{"compound": "Cr1 Hg1 O2", "space_group": "R-3m", "system": "on the lattice of CrZnO2", "method": "r2SCAN meta-GGA", "average distance from each atom to its closest neighbor [Å]": 1.981, "mean distance d_avg of the 2 nearest atoms from the Hg site [Å]": 2.158}
{"compound": "Cu1 Pt7", "space_group": "Fm-3m", "system": "-1% uniaxial strain along [111]", "method": "DFT (PBEsol)", "density of states within about 0.2 eV of the Fermi energy [states/eV per atom]": 1.204, "strain energy per atom [meV/atom]": 1.298, "uniaxial stress (tension positive) [GPa]": -2.886}
{"compound": "C14H4S12", "space_group": "P-1", "method": "r2SCAN+rVV10", "computed bandgap [eV]": 1.2}
{"compound": "Mn3 Si4", "space_group": "I4/mmm", "system": "no spin", "method": "DFT (PBEsol)", "lattice parameter a [Å]": 2.873, "lattice parameter c [Å]": 18.41, "theoretical density [g cm⁻³]": 6.058, "average distance from each atom to its closest neighbor [Å]": 2.362}
{"compound": "galena (PbS)", "space_group": "Fm-3m", "system": "+0.5% biaxial strain in the (110) plane", "method": "DFT (PBEsol)", "average volume per atom [A^3/atom]": 26, "observed": "unstrained PbS (Fm-3m): volume = 25.98 Å³/atom (200 K, diffraction)"}
{"compound": "Ga4AlAs2Sb3", "space_group": "Imm2", "system": "+1% biaxial strain in the (100) plane", "method": "HSE06 hybrid DFT", "lattice parameter a [Å]": 4.195, "cell parameter along the b axis [Å]": 21.25, "lattice parameter c [Å]": 6.013, "theoretical density [g cm⁻³]": 5.087, "average distance from each atom to its closest neighbor [Å]": 2.539, "minimum first-shell distance around As [Å]": 2.484}
{"compound": "Mg1 S1", "space_group": "F-43m", "method": "r2SCAN meta-GGA", "computed bandgap [eV]": 4.1}
{"compound": "Cd4Se2STe", "space_group": "P1", "system": "P1 order with 60% unlike pairs", "method": "Stillinger-Weber (force field)", "average volume per atom [A^3/atom]": 28}
{"compound": "Bi1 La1", "space_group": "Pm-3m", "method": "HSE06 hybrid DFT", "density of states within about 0.2 eV of the Fermi energy [states/eV per atom]": 0.513, "average Fermi velocity [10⁵ m/s]": 4.209}
{"compound": "chalcopyrite CuGaS2", "system": "-3% uniaxial strain along [110]", "method": "CHGNet 0.3.0 (machine-learned potential)", "strain energy per atom [meV/atom]": 1.691, "uniaxial stress (tension positive) [GPa]": -0.958}
{"compound": "As1 In1 Se1 Zn1", "space_group": "R3m", "method": "SCAN", "average electron effective mass [m₀]": 0.05}
{"compound": "Ag1 Cs4 Li3 Te8 Ti2", "space_group": "C2", "system": "+2% biaxial strain in the (001) plane, other dimensions held", "method": "PET-OMat-S (machine-learned potential)", "strain energy per atom [meV/atom]": 2.902, "average in-plane normal stress (+ tensile, − compressive) [GPa]": 0.600}